Computed values

crystal	symmetry	system	theory	remark	highest spin magnetic moment among all atomic sites [Bohr magnetons]	measured
Rb2RhCo2S4	Fmmm	(110) surface, 9.8 Å film	r2SCAN meta-GGA	-	1.800	-
Co3Mn	R-3m	-	HSE06 hybrid DFT	doubtful: the result may owe much to the strain of another method's geometry	3.651	Co0.75Mn0.25 (alloy, Fm-3m): ordered moment = 0.6 μB (for Co, average moment)